First-principles data

intermetallic Fe3Co3Pt2 (Pmm2) by WC → magnetization M 1.68 Bohr magnetons per atom
CsRbAgBi (P21/m) by HSE06 → theoretical band gap 1.27 eV
rubidium gold fluoride RbAuF6 (R-3), (0001)-plane biaxial strain: +1%, cell clamped out of plane by PBEsol → ΔE vs. the undeformed cell -0.386 meV atom⁻¹, mean in-plane stress σ_∥ (positive = tensile) 0.331 GPa
Ge5S2Se2Te (R3m) by PET-OMat-S (machine-learned potential) → compression modulus 35 GPa
B2PAs (I-42d) by PBEsol → C33 310.1 GPa, C44 168.2 GPa, Poisson's ratio from the Hill-averaged bulk and shear moduli 0.144, H_V (empirical estimate) 21.89 GPa, aggregate compressional wave velocity V_P 9.084 km/s, shear sound speed (polycrystalline) 5.859 km/s
87R-SiC, biaxial ε_∥ = +1.6%, (0001) plane by r²SCAN → ΔE vs. the undeformed cell 9.920 meV atom⁻¹, mean in-plane stress σ_∥ (positive = tensile) 9.314 GPa
Sr2Ca2Ga3GeN4 (Pm) by HSE06 → E_form -0.61 eV per atom
NaLiNb2Se4 (P-3m1) by r²SCAN → compression modulus 71 GPa
cobalt germanide Co2Ge (P-62m) by r2SCAN+rVV10 → density of states within about 0.2 eV of the Fermi energy 0.884 states/eV per atom, DOS spin polarization near E_F -72.12 %, largest on-site spin moment 1.380 Bohr magnetons
GeSe2 (P21/c), fixed SiSe2 cell by HSE06+D3 → theoretical lowest direct bandgap 2.602 eV
C (R-3m) by LDA → volume 8.9 Å^3/atom; vs measured: C (Fd-3m): volume = 5.67 Å³/atom (293 K, diffraction)
Ba2CaB2Se6 (C2/m) by LDA → direction-averaged hole mass m_h (harmonic mean) 0.526 m₀
zirconium cobalt nickel silicide Zr4Co3NiSi4 (Pm) by PET-MAD-S 1.6 (machine-learned potential) → volume 14.7 Å^3/atom
potassium lanthanum rhenium nitride K2LaReN4 (I-4) by HSE06 (remark: doubtful: it relaxed to a cell whose proportions differ from the given one's by over 8%) → theoretical lowest direct bandgap 3.154 eV, direction-averaged hole mass m_h (harmonic mean) 2.319 m₀
magnesium tin mercury selenide MgSn2HgSe4 (P2/m) by HSE06 → theoretical band gap 0.00 eV
Sc3InSe3S3 (R3) by PBE0 → theoretical band gap 2.67 eV